Calculated properties

Calculations on double perovskite La2ZnPtO6 with r2SCAN yield a net magnetic moment of 0.00 μB/atom. Calculations on SrRuO4 in #88 with r2SCAN yield a formation energy of -1.81 eV/atom. With PBE, we obtain for Sc4Ni7Si6 in #229 a shear modulus of 74 GPa and a Young's modulus of 189 GPa. With r2SCAN, we obtain for Th4Ni4Si7 in Cmcm a net magnetic moment of 0.03 μB/atom. With r2SCAN, we obtain for LiCr2F6 in #1 a density of 3.55 g/cm³, an energy above competing phases of 43 meV/atom and a cohesive energy of 4.51 eV/atom. With r2SCAN, we obtain for Ca2ZnSi3 in #191 a volume of 20.7 Å³/atom. With r2SCAN, we obtain for FeRhF6 in #225 a largest atomic moment of 3.93 μB, a magnetisation of 0.00 T and a lead of parallel spins over the best other order of -19 meV per magnetic atom. Calculations on RbMnBi in #129 with r²SCAN+rVV10 yield a density of 5.88 g/cm³, an energy above competing phases of -56 meV/atom and a cohesive energy of 2.66 eV/atom. Calculations on ZnGaAlTe4 in #82 with HSE06 yield a calculated band gap of 2.02 eV. With r2SCAN, we obtain for TiMn3Fe3P4 in #187 a largest atomic moment of 2.86 μB, a magnetisation of 1.16 T, a size of the spin polarisation at Fermi level of 15 % and a lead of parallel spins over the best other order of 5 meV per magnetic atom. Calculations on MgNi2Co2O5 in R-3m with r²SCAN+U fit to orders, mean field yield a mean-field Néel temperature by the fit to orders of 372 K. With r²SCAN+D4, we obtain for alpha-MoO3 in #62 a calculated band gap of 2.34 eV. When it is measured, the band gap is 3.2 eV (orthorhombic alpha-MoO3). With r2SCAN, we obtain for CaBiF7 in #18 a formation energy of -2.76 eV/atom. Calculations on NaBaCl3 in Cmcm with r²SCAN+rVV10 yield a formation energy of -2.64 eV/atom. Calculations on Rb4RaU3O12 in #8 (no spin) with r²SCAN+rVV10 yield a bulk modulus of 66 GPa. With PBE, we obtain for Ga2P3O9F3 in #1 a density of 2.31 g/cm³, an energy above competing phases of -18 meV/atom and a cohesive energy of 5.00 eV/atom.